{"compound": "Cu2GaAl3", "space_group": "Pmmm", "method": "PET-OMat-S (machine-learned potential)", "shear modulus (Hill average) [GPa]": 39.17, "Young's modulus (Hill average) [GPa]": 101.3}
{"compound": "Zr2Pt3Se10", "space_group": "P-3m1", "method": "GFN1-xTB (tight binding)", "remark": "doubtful: it relaxed to a cell whose proportions differ from the given one's by over 8%", "volume [Å³/atom]": 20.7}
{"compound": "Mn2OS", "space_group": "P2_1/m, monoclinic", "system": "biaxially strained by -2.4% in the (100) plane", "method": "mBJ", "largest spin moment on one atom [μB]": 4.240}
{"compound": "zinc-blende SiGe", "space_group": "F-43m", "method": "rVV10", "remark": "doubtful: it includes the strain energy of another functional's geometry", "formation energy [eV/atom]": 0.04}
{"compound": "Co2B", "space_group": "I4/mcm, tetragonal", "method": "PET-OMat-S (machine-learned potential)", "volume [Å³/atom]": 8.7, "experiment": "volume = 8.85 Å³/atom (diffraction)"}
{"compound": "NaPt2", "space_group": "Fd-3m, cubic", "system": "at the lattice parameters of CaPt2", "method": "CHGNet 0.3.0 (machine-learned potential)", "lowest optical phonon at the zone centre (negative if imaginary) [cm⁻¹]": 62.29}
{"compound": "InAg3O2", "space_group": "Cmme, orthorhombic", "method": "MACE-MPA-0 (machine-learned potential)", "highest zone-centre vibration of the computed cell [cm⁻¹]": 476.1}
{"compound": "PtMoS2Te2", "space_group": "P3m1, trigonal", "method": "PET-OMat-S (machine-learned potential)", "remark": "doubtful: it includes the strain energy of another functional's geometry", "formation energy [eV/atom]": -0.18}
{"compound": "PtNiGeSi", "space_group": "Pm, monoclinic", "method": "PBEsol", "formation energy [eV/atom]": -0.55}
{"compound": "ZrWMo2N4", "space_group": "P-3m1", "system": "-1% biaxial strain in the (11-20) plane", "method": "PBE", "volume [Å³/atom]": 10.5}
{"compound": "PaCl4", "space_group": "I4_1/amd, tetragonal", "system": "at the lattice parameters of PaBr4", "method": "r2SCANh+D4", "net magnetic moment [μB/atom]": 0.20}
{"compound": "ZrO2", "space_group": "P42/nmc", "system": "+3% uniaxial strain along [110], other dimensions held", "method": "GLLB-SC", "mean electron effective mass [m_e]": 0.98}
{"compound": "Cd2SSe", "space_group": "R3m, rhombohedral", "method": "MACE-MPA-0 (machine-learned potential)", "remark": "without LO-TO splitting", "highest zone-center phonon frequency [cm-1]": 240}
{"compound": "ZrTi3O8", "space_group": "P2/m, monoclinic", "system": "(010) plane strained biaxially by -3%, remaining dimensions unchanged", "method": "PBEsol", "lowest optical phonon at the zone centre (negative if imaginary) [cm⁻¹]": 49.99, "mean electronic relative permittivity": 7.144, "long-wavelength refractive index (mean over directions)": 2.673}
{"compound": "Sn3GeSi2N8", "space_group": "C2", "system": "+0.8% uniaxial strain along [010]", "method": "WC", "calculated band gap [eV]": 0.79}
{"compound": "Zn4As2S", "space_group": "P4/mmm", "method": "PBE", "density [g/cm³]": 5.290, "mean distance to the nearest neighbour [Å]": 2.575, "lattice constant a [Å]": 5.203, "lattice constant c [Å]": 5.142, "mean distance from the Zn site to its first shell of neighbours [Å]": 2.591}